When BaCaTi2O6 (barium calcium titanium oxide) (Fm-3m) (+1.5% biaxial strain in the (111) plane) is calculated with SevenNet-0 (machine-learned potential), the strain energy Es is 5.743 meV/atom and the average in-plane stress (σxx + σyy)/2 (tensile > 0) is 4.848 GPa. We ran PET-OMAD-S (machine-learned potential) on Pt3Pd (Cmmm) and found that its E_f is -0.04 eV atom⁻¹. We ran PBEsol on SiSn (F-43m) (at 2 GPa) and found that its enthalpy difference with respect to the I-4m2 structure is -61.33 meV/atom. We ran MACE-MPA-0 (machine-learned potential) on ScInN2 (Pmm2) (+1.5% biaxial strain in the (001) plane) and found that its strain energy Es is 6.383 meV/atom and its average in-plane stress (σxx + σyy)/2 (tensile > 0) is 5.458 GPa. We ran PBEsol on intermetallic NbMo (Cmmm) (+1.5% biaxial strain in the (100) plane) and found that its cell volume per atom is 16.6 Å³ per atom. When Ga4PAsSb2 (Cm) is calculated with PBE, the cell volume per atom is 25.9 Å³ per atom. We ran PBEsol on intermetallic Pt4AgCuIn2 (P4/mmm) (-4.5% uniaxial strain along [110], other dimensions held) and found that its density of states within about 0.2 eV of the Fermi energy is 0.231 states/eV per atom. When intermetallic V2MnCo (P4/mmm) is calculated with LDA, the computed band gap is 0.00 eV. We ran SevenNet-l3i5 (machine-learned potential) on Zn6SSe5 (R3) (remark: without LO-TO splitting) and found that its maximum zone-center phonon frequency (no LO-TO splitting) is 266 cm⁻¹. When MgZn3Se4 (magnesium zinc selenide) (R-3m) is calculated with r2SCAN, the cell volume per atom is 19.2 Å³ per atom. We ran PBE+D3(BJ) on In5Ga3Se6S2 (P3m1) (+1.6% uniaxial strain along [0001]) and found that its computed minimum direct band gap is 0.633 eV. We ran SevenNet-l3i5 (machine-learned potential) on Zr2N2S (Immm) and found that its cell volume per atom is 17.5 Å³ per atom. Experiment gives Zr2N2S (P-3m1) a volume of 14.43 Å³/atom (diffraction). When Cu4ICl3 (P-43m) (-3% biaxial strain in the (111) plane) is calculated with LDA, the conduction-band effective mass is 0.20 m0. We ran BLYP on BiCuSeO (P4/nmm) (at 10 GPa) and found that its computed band gap is 0.55 eV. When BiCuSeO (tetragonal ZrCuSiAs type, P4/nmm) at ambient pressure is measured, the band gap is 0.8 eV (powder, 300 K, UV-Vis diffuse reflectance). We ran SCAN on Sr2SeSO6 (Pm) and found that its computed band gap is 4.26 eV. We ran MACE-MPA-0+D3(BJ) (machine-learned potential) on SnSi2O6 (C2) (-0.5% uniaxial strain along [100]) and found that its strain energy Es is 0.055 meV/atom and its σ (uniaxial, tension positive) is -0.257 GPa. When KScZr2O6 (potassium scandium zirconium oxide) (Amm2) (on the lattice of KScRu2O6) is calculated with PBE, the computed minimum direct band gap is 3.875 eV. When zinc blende GaAs (+0.75% biaxial strain in the (110) plane) is calculated with PBE (remark: without LO-TO splitting), the maximum zone-center phonon frequency (no LO-TO splitting) is 249 cm⁻¹. In the lab, unstrained GaAs (F-43m) shows a highest zone-centre phonon of 267.5 cm⁻¹ (zone-centre TO phonon). We ran r2SCAN on OsAl2 (I4/mmm) and found that its cell volume per atom is 13.8 Å³ per atom. We ran HSE06@PBE on Ba2HfPbO6 (P4/mmm) (-0.75% biaxial strain in the (001) plane) (remark: doubtful: the step to a band edge, which was taken from another method's bands, may not hold here) and found that its computed band gap is 1.94 eV. When Janus SnSSe (P3m1) (-1% biaxial strain in the (0001) plane) is calculated with PBE+D3(BJ) (remark: doubtful), the hole effective mass (harmonic mean over directions) is 0.456 m0. We ran r2SCAN on Na2TaNbO6 (sodium tantalum niobium oxide) (R3) and found that its cell volume per atom is 12.8 Å³ per atom. We ran PBEsol on CdNi3O4 (cadmium nickel oxide) (C2/m) (+2.25% shear strain between [100] and [001]) and found that its computed band gap is 0.00 eV. We ran PBEsol on Cs2SiSe3 (C2/m) (+5.4% shear strain between [001] and [010]) and found that its conduction-band effective mass is 1.22 m0.